First-principles data

Formula	Space group	Case	Functional	Remark	Result	measured
MgSO4	I-4	uniaxial strain ε = -1% along [001]	PBEsol	-	mean atomic volume 17.3 Å³ per atom	unstrained MgSO4 (Pnma): volume 11.30 Å³/atom (4 K, diffraction)
Al3TiRh4	P4/mmm	-	vdW-DF	doubtful: it includes the strain energy of another functional's geometry	formation enthalpy -0.99 eV/atom	-
Zn2AuZr	P4/mmm	-	LDA	-	formation enthalpy -0.32 eV/atom	-
PtTiSSe3	Pm	under biaxial strain of +1.5% in the (100) plane	BEEF-vdW	-	mean atomic volume 23.5 Å³ per atom	-
CuAl2Se4	I-42m	-	rMS-RPBEl	-	formation enthalpy -0.57 eV/atom	-
InGaAsBi	P3m1	-	PET-OMAD-S (machine-learned potential)	-	frequency of the lowest Γ-point optical mode (negative values denote imaginary frequencies) 31.72 cm⁻¹	-
InAlSb2	P-4m2	-0.8% biaxial strain in the (001) plane	r2SCAN	-	mean atomic volume 31.9 Å³ per atom	-
MnP-type NiSi	Pnma	-	LDA	-	mean atomic volume 11.5 Å³ per atom	volume 12.15 Å³/atom (diffraction)
AuI	C2/m	-	LDA	-	mean atomic volume 32.4 Å³ per atom	AuI (P42/ncm): volume 32.48 Å³/atom (diffraction)
PbSn2GeSe2Te2	Pm	under biaxial strain of -0.8% in the (001) plane	r2SCAN+rVV10	-	mean atomic volume 28.9 Å³ per atom	-
BiTeF	P63mc	under biaxial strain of -1% in the (0001) plane	r2SCAN	-	frequency of the lowest Γ-point optical mode (negative values denote imaginary frequencies) 10.45 cm⁻¹; average ε∞ 8.031; directionally averaged long-wavelength refractive index 2.834	-
AlGaAs2Sb4	Cm	-	r2SCAN	-	average DOS within approximately ±0.2 eV of the Fermi level 0.193 states/eV per atom	-
TaInSe4	P2/c	+2% [100] uniaxial strain, lateral dimensions fixed	r2SCAN	-	average DOS within approximately ±0.4 eV of the Fermi level 0.133 states/eV per atom; elastic strain energy 2.463 meV/atom; σ (uniaxial, tension positive) 1.581 GPa	-
BiAlO3	Cm	-	MACE-MPA-0 (machine-learned potential)	-	mean atomic volume 12.5 Å³ per atom	-
CsKRb2Li4Te4	I4mm	-0.75% biaxial strain in the (001) plane	r2SCAN	-	frequency of the lowest Γ-point optical mode (negative values denote imaginary frequencies) 53.17 cm⁻¹; average ε∞ 4.157; directionally averaged long-wavelength refractive index 2.039; double refraction (ne − no) -0.069	-
ZrSc2N3	Immm	-1.5% [010] uniaxial strain, lateral dimensions fixed	HSE12s	without LO-TO splitting	maximum zone-center phonon frequency (no LO-TO splitting) 575 cm⁻¹	-
Ti4CN3	Pmmm	-	PBEsol+DMFT	-	largest paramagnetic-state d-shell local moment at long times 0.110 Bohr magnetons; largest instantaneous d-electron local moment 1.454 Bohr magnetons; quasiparticle mass renormalization 1.158	-
In2Co2LaB	P4/mmm	-	r2SCAN	-	net spin moment 0.34 Bohr magnetons per atom	-
Pd2Nb	Immm	-	OFR2	-	mean atomic volume 15.3 Å³ per atom	-
ZrS2	R-3m	under biaxial strain of +1% in the (0001) plane	PET-OMAD-S+D3(BJ) (machine-learned potential)	-	frequency of the lowest Γ-point optical mode (negative values denote imaginary frequencies) 28.07 cm⁻¹	-
PbHf3O8	P-43m	-	MGGAC	-	calculated Eg 3.32 eV	-
Zr2YN3	I4/mmm	+1% biaxial strain in (001), no Poisson relaxation	r2SCAN	-	mean nearest-neighbour distance 2.287 Å; minimum first-shell coordination distance d_min of Y 2.365 Å; maximum first-shell bond length around yttrium 2.402 Å	-
Al2CaTe4	P4/nbm	under biaxial strain of -1% in the (001) plane	PBEsol	-	mean atomic volume 29.7 Å³ per atom	-
Cd5MgS2Te4	P3m1	at 6 GPa	PBEsol	-	mean atomic volume 27.5 Å³ per atom	-
Cd2HfO4	C2/m	-	SevenNet-l3i5+D3(BJ) (machine-learned potential)	-	bulk modulus B0 90 GPa	-
Al2CaC2	P-3m1	at 8 GPa	PBEsol	-	mean atomic volume 12.2 Å³ per atom	-
AgScSe2	P3m1	at the lattice parameters of ScAgS2	B3PW91	-	calculated smallest direct gap 2.663 eV	-
Ga5In3Se5S3	P3m1	-	MACE-MPA-0+D3(BJ) (machine-learned potential)	-	frequency of the lowest Γ-point optical mode (negative values denote imaginary frequencies) 15.42 cm⁻¹	-
InCu4La	F-43m	-	r2SCAN	-	mean atomic volume 16.6 Å³ per atom	-
half-Heusler CoNbSb	F-43m	on the lattice of CoZnSb	PBEsol+DMFT	-	largest paramagnetic-state d-shell local moment at long times 0.234 Bohr magnetons; largest instantaneous d-electron local moment 1.751 Bohr magnetons; quasiparticle mass renormalization 1.211	-
InRbPH	P63mc	-	r2SCAN	-	frequency of the lowest Γ-point optical mode (negative values denote imaginary frequencies) 46.80 cm⁻¹; average ε∞ 5.863; directionally averaged long-wavelength refractive index 2.421	-
CdZnZrLa	I4/mmm	-	r2SCAN+SOC	-	average DOS within approximately ±0.2 eV of the Fermi level 0.856 states/eV per atom	-